First-principles data

With r2SCAN, we obtain for Cd3ZnSe4 in P21, no. 4 (uniaxial strain ε = +1.5% along [001]) a lattice constant a of 7.324 Å, a lattice constant b of 6.908 Å, a lattice constant c of 8.647 Å, a density of 5.455 g/cm³, a mean distance to the nearest neighbour of 2.557 Å and a shortest distance from Se to its first shell of neighbours of 2.456 Å. Calculations on CsLuS2 in R-3m, no. 166 with vdW-DF yield a theoretical band gap of 2.3 eV. With PBEsol, we obtain for MgZn2O3 in P3m1 (+1.5% biaxial strain in the (0001) plane) an energy relative to the unstrained cell of 3.214 meV/atom and a mean in-plane stress, positive in tension of 2.940 GPa. Calculations on a two-dimensional structure of PtS2 (platinum(IV) sulfide) with rev-vdW-DF2 yield an electron affinity of 4.4 eV. Calculations on Lu3Mn3Ga2Si in P-6, no. 174 with PET-OMat-S (machine-learned potential) yield a bulk modulus of 80 GPa. With PBEsol, we obtain for Mo3Ni in Pm-3m, no. 221 a lowest optical phonon at the zone centre (negative if imaginary) of 189.9 cm⁻¹. With PBE, we obtain for ScGa2AlO6 in Cm, no. 8 (+1.5% equibiaxial strain in (100), other strain components zero) a mean distance to the nearest neighbour of 1.898 Å, a shortest distance from Ga to its first shell of neighbours of 1.834 Å and a longest distance from Ga to its first shell of neighbours of 1.984 Å. With MACE-MPA-0 (machine-learned potential), we obtain for γ-TaNO (uniaxial strain ε = -0.8% along [001]) a volume of 14 Å³ per atom. Experiment gives unstrained TaNO (C2/m) a volume of 13.51 Å³/atom (diffraction).